{"formula": "InSbS3", "sg": "Cmc21", "case": "+2.4% uniaxial strain along [010]", "xc": "PBE0", "computed Eg^dir [eV]": 2.358}
{"formula": "chalcopyrite cadmium germanium diarsenide", "case": "+3.6% shear deformation between [001] and [110]", "experiment": "unstrained CdGeAs2 (I-42d): band gap = 0.57 eV", "xc": "HSE06", "computed Eg^dir [eV]": 0.398, "total energy per atom referenced to zero strain [meV/atom]": 4.636, "shear stress σs [GPa]": 1.667}
{"formula": "orthorhombic Ba₂TaNO₃", "sg": "Cmcm", "xc": "DD-r²SCANH", "computed Eg^dir [eV]": 2.540}
{"formula": "Mg2AgInSe4", "sg": "I-42m", "xc": "r²SCAN", "computed Eg^dir [eV]": 1.703}
{"formula": "BCl3", "sg": "P63/m", "xc": "DD-r²SCANH", "computed Eg^dir [eV]": 9.234}
{"formula": "Ca4BiTe2Br", "sg": "I4/mmm", "xc": "r²SCAN", "computed Eg^dir [eV]": 1.446}
{"formula": "PtS", "sg": "P42/mmc", "case": "-1% uniaxial strain along [100]", "experiment": "unstrained PtS (P42/mmc): band gap = 0.64 eV (thermal gap)", "xc": "PBEsol", "computed Eg^dir [eV]": 0.473}
{"formula": "rhombohedral Sr₄N₂HCl", "sg": "R-3m", "xc": "HSE06", "computed Eg^dir [eV]": 2.931, "GH [GPa]": 30.84, "isotropic Young's modulus in the Voigt–Reuss–Hill (VRH) scheme [GPa]": 75.87, "c11 [GPa]": 103.6, "c12 [GPa]": 29.74, "c13 [GPa]": 21.64}
{"formula": "RbKAuAs", "sg": "P21/m", "case": "-2.25% biaxial strain in the (010) plane", "xc": "PBEsol", "computed Eg^dir [eV]": 0.849}
{"formula": "Ga3AlP2As2", "sg": "Pmm2", "xc": "HSE06", "computed Eg^dir [eV]": 2.062}
{"formula": "zinc-blende beryllium sulphide", "case": "-1% (111) biaxial strain", "xc": "QSGW", "computed Eg^dir [eV]": 7.753}
{"formula": "tetragonal CaGa₂SiN₄", "sg": "I-42m", "xc": "M05-2X", "computed Eg^dir [eV]": 6.700}
{"formula": "orthorhombic MgSn₂S₃", "sg": "Immm", "case": "using the MgPb₂S₃ cell parameters", "xc": "HSE06", "computed Eg^dir [eV]": 1.198}
{"formula": "rhombohedral LaAlIn₂O₆", "sg": "R-3", "xc": "r²SCAN+D3(BJ)-ATM", "computed Eg^dir [eV]": 3.257}
{"formula": "orthorhombic PbMg₃SeTe₃", "sg": "Pmm2", "xc": "r²SCAN", "computed Eg^dir [eV]": 2.168}
{"formula": "rhombohedral In₃Ga₃Al₂N₈", "sg": "R3m", "xc": "r²SCAN", "computed Eg^dir [eV]": 0.725}
{"formula": "orthorhombic BaO₃", "sg": "Aea2", "case": "at p = 7.5 GPa", "xc": "PBE0+SOC", "computed Eg^dir [eV]": 5.794}
{"formula": "CsScCdF6", "sg": "P312", "xc": "r²SCAN", "computed Eg^dir [eV]": 5.986}
{"formula": "monoclinic Ta₂O₅ (tantalum(V) oxide)", "sg": "C2/m", "case": "at p = 6 GPa", "experiment": "Ta2O5 (Amm2) at ambient pressure: band gap = 4.0 eV (powder, diffuse reflectance)", "xc": "MS2", "computed Eg^dir [eV]": 2.314}
{"formula": "trigonal BaTa₂F₆", "sg": "P-31m", "xc": "TM", "computed Eg^dir [eV]": 0.470}
{"formula": "monoclinic Hf₃N₄ (trihafnium tetranitride)", "sg": "C2/m", "case": "under biaxial strain of -2.25% in the (001) plane, other dimensions fixed", "experiment": "unstrained Hf3N4 (cubic Th3P4 type, I-43d): band gap = 1.8 eV (nearly direct; spectroscopy combined with theory, soft X-ray spectroscopy)", "xc": "rSCAN", "computed Eg^dir [eV]": 1.196}
{"formula": "monoclinic Mg₂Cd₂Zn₂Te₅S", "sg": "C2", "xc": "DD-r²SCANH", "computed Eg^dir [eV]": 2.465}
{"formula": "orthorhombic Cu₂SiS₃", "sg": "Imm2", "case": "under biaxial strain of -2.25% in the (010) plane, other dimensions fixed", "experiment": "unstrained Cu2SiS3 (Cc): band gap = 2.56 eV (powder)", "xc": "PBEsol+D3", "computed Eg^dir [eV]": 0.324}
{"formula": "tetragonal K₂BeO₂", "sg": "I4/mmm", "xc": "SCAN", "computed Eg^dir [eV]": 3.247}
{"formula": "tetragonal SrSe₃", "sg": "P-42₁m", "xc": "HSE06", "computed Eg^dir [eV]": 2.082}
{"formula": "trigonal InGa₅N₆", "sg": "P3m1", "xc": "revPBE0", "computed Eg^dir [eV]": 2.564}
{"formula": "Rb2PdH6", "sg": "Fm-3m", "case": "+0.8% uniaxial strain along [110]", "xc": "M05-2X", "computed Eg^dir [eV]": 6.697}
{"formula": "trigonal RbLiSnCl₆", "sg": "P312", "case": "at p = 1 GPa", "xc": "r²SCAN+D3(BJ)", "computed Eg^dir [eV]": 3.654}
{"formula": "orthorhombic BeZnTe₂", "sg": "Pmn2₁", "xc": "HSE06", "computed Eg^dir [eV]": 2.671}
{"formula": "rhombohedral BaCaTe₂", "sg": "R-3m", "xc": "rMS-RPBEl", "computed Eg^dir [eV]": 2.587}
{"formula": "cubic Cs₂LiAlCl₆", "sg": "Fm-3m", "case": "at p = 1 GPa", "xc": "HSE06", "computed Eg^dir [eV]": 5.373}
{"formula": "trigonal Hf₂CN₄", "sg": "P-3m1", "xc": "r²SCANh+SOC", "computed Eg^dir [eV]": 3.768}